Calculated properties

According to PBE, a (100)-oriented surface of strontium hafnium tin oxide Sr$_{2}$HfSnO$_{6}$ in #87 (8.7 Å film) has an E$_{vac}$ − E$_{VBM}$ of 5.93 eV.
According to HSE06@PBE, a (11-20)-oriented hexagonal Y$_{2}$O$_{3}$ surface in #164 (5.5 Å film) has an E$_{vac}$ − E$_{VBM}$ of 5.10 eV.
According to HSE06, a film, in (001) orientation, of magnesium zinc oxide Mg$_{2}$ZnO$_{3}$ (about 9 Å thick ({110} on the underlying cubic axes)) has an E$_{vac}$ − E$_{VBM}$ of 5.45 eV.
At the r²SCAN level, a (110)-oriented surface of stishovite (SiO$_{2}$) in #136 (15.0 Å film) shows an E$_{vac}$ − E$_{VBM}$ of 8.30 eV. When SiO2 (amorphous) is measured, the ionisation energy is 9.4 eV.
According to LAK, the (001) surface of alpha-PbO2-type SnO2 in Pbcn (10.5 Å film) has an E$_{vac}$ − E$_{VBM}$ of 7.59 eV. Measurements on SnO2 (P42/mnm) find an ionisation energy of 8.6 eV.
According to PBE, a (11-20)-oriented ordered AgBr$_{0.5}$I$_{0.5}$ surface in #160 (6.7 Å film) has an E$_{vac}$ − E$_{VBM}$ of 5.71 eV.
According to r²SCAN, a (100)-oriented ordered Zr$_{0.5}$Ti$_{0.5}$O$_{2}$ surface in #31 (3.9 Å film) has an E$_{vac}$ − E$_{VBM}$ of 7.90 eV.
According to PBEsol, the (11-20) surface of ScZnInO4 in R3m (6.8 Å film) has an E$_{vac}$ − E$_{VBM}$ of 5.48 eV.
According to r2SCAN+D3(BJ), a sheet of Bi2S3 in R-3m (1 layer) has an E$_{vac}$ − E$_{VBM}$ of 6.63 eV.
According to PBEsol, a (10-10)-oriented ordered Ge$_{0.75}$Si$_{0.25}$ surface in #186 (10.3 Å film, hydrogen-capped) has an E$_{vac}$ − E$_{VBM}$ of 4.38 eV.
At the revPBE level, a (11-20)-oriented ordered Ga$_{0.5}$Al$_{0.5}$Sb surface in #160 (6.6 Å film) shows an E$_{vac}$ − E$_{VBM}$ of 4.53 eV.
According to PBE+D3(BJ), an atomically thin sheet of ordered In$_{0.5}$Ga$_{0.5}$Se$_{0.5}$Te$_{0.5}$ in #156 (1 layer) (remark: doubtful) has an E$_{vac}$ − E$_{VBM}$ of 5.41 eV.
According to HSE06@PBE, the (100) surface of Zn3O2S in Imm2 (5.2 Å film) has an E$_{vac}$ − E$_{VBM}$ of 7.20 eV.
At the PBEsol level, a film, in (110) orientation, of strontium sulfide SrS (about 8 Å thick) shows an E$_{vac}$ − E$_{VBM}$ of 4.21 eV.
At the HSE03 level, a (110)-oriented zinc blende CuI surface (14.7 Å film) shows an E$_{vac}$ − E$_{VBM}$ of 5.43 eV. Experimentally, CuI (F-43m) has an ionisation energy of 6 eV (photoemission threshold).
According to HSE06, a (110)-oriented surface of ytterbium hydride YbH$_{2}$ in #62 (8.9 Å film) (remark: 4f levels left out) has an E$_{vac}$ − E$_{VBM}$ of 5.46 eV.
According to PBEsol, a (11-20)-oriented ordered Ge$_{0.25}$Si$_{0.75}$ surface in #160 (5.8 Å film, hydrogen-capped) has an E$_{vac}$ − E$_{VBM}$ of 4.76 eV.
At the r2SCAN+rVV10 level, the (11-20) surface of PbCdSSe in R3m (4.2 Å film) shows an E$_{vac}$ − E$_{VBM}$ of 5.31 eV.
At the PBE level, a (100)-oriented ordered InP$_{0.6}$As$_{0.4}$ surface in #119 (6.4 Å film) shows an E$_{vac}$ − E$_{VBM}$ of 5.01 eV.
At the PBE level, the (100) surface of beta-GaAlO3 in C2/m (5.9 Å film) shows an E$_{vac}$ − E$_{VBM}$ of 6.83 eV.
According to PBE+D3(BJ), a (010)-oriented ordered In$_{0.25}$Ga$_{0.5}$Al$_{0.25}$P surface in #8 (7.9 Å film) has an E$_{vac}$ − E$_{VBM}$ of 5.47 eV.
According to r2SCAN+D3(BJ), a (11-20)-oriented ordered Hg$_{0.8}$Zn$_{0.2}$S surface in #160 (6.2 Å film) has an E$_{vac}$ − E$_{VBM}$ of 5.94 eV.
At the PBE+D3 level, an atomically thin sheet of 4H-SnS$_{2}$ in #186 (1 layer) shows an E$_{vac}$ − E$_{VBM}$ of 6.75 eV. In the lab, SnS2 (P-3m1) shows an ionisation energy of 6.44 eV (single crystal, 300 K, slight surface contamination, possible band bending, XPS).
At the LDA level, an atomically thin sheet of zirconium sulfide ZrS$_{2}$ in #164 (1 layer) shows an E$_{vac}$ − E$_{VBM}$ of 6.50 eV. Experimentally, ZrS2 (P-3m1) has an ionisation energy of 6.9 eV (single crystal, (001) face, photoemission threshold).
According to r²SCAN, a (100)-oriented ordered Sn$_{0.5}$Ge$_{0.5}$O$_{2}$ surface in #119 (7.8 Å film) has an E$_{vac}$ − E$_{VBM}$ of 7.02 eV.
At the HSE06@PBE level, a (100)-oriented t-HfO$_{2}$ surface (8.9 Å film) shows an E$_{vac}$ − E$_{VBM}$ of 6.28 eV.
According to PBEsol+D3, the (11-20) surface of CuPt-ordered Ga2PAs in R3m (5.9 Å film) has an E$_{vac}$ − E$_{VBM}$ of 5.17 eV.
At the HSE06@PBE level, a (110)-oriented chalcopyrite AgGaS$_{2}$ surface in #122 (4.0 Å film) shows an E$_{vac}$ − E$_{VBM}$ of 7.11 eV.
According to r²SCAN, a (10-10)-oriented hexagonal Na$_{3}$Sb surface (4.6 Å film) has an E$_{vac}$ − E$_{VBM}$ of 2.81 eV. Experimentally, Na3Sb (P63/mmc) has an ionisation energy of 3.1 eV (film, photoelectric threshold energy, photoemission threshold).
At the PBEsol level, a (11-20)-oriented ordered Ga$_{0.8}$Al$_{0.2}$Sb surface in #160 (8.8 Å film) shows an E$_{vac}$ − E$_{VBM}$ of 4.60 eV.
At the LDA level, a sheet of ZrMo2O8 in P-3m1 (2 layers) shows an E$_{vac}$ − E$_{VBM}$ of 9.11 eV.
At the PBE+D3(BJ) level, an atomically thin sheet of HfSn$_{2}$S$_{5}$Se in #8 (1 layer) shows an E$_{vac}$ − E$_{VBM}$ of 6.11 eV.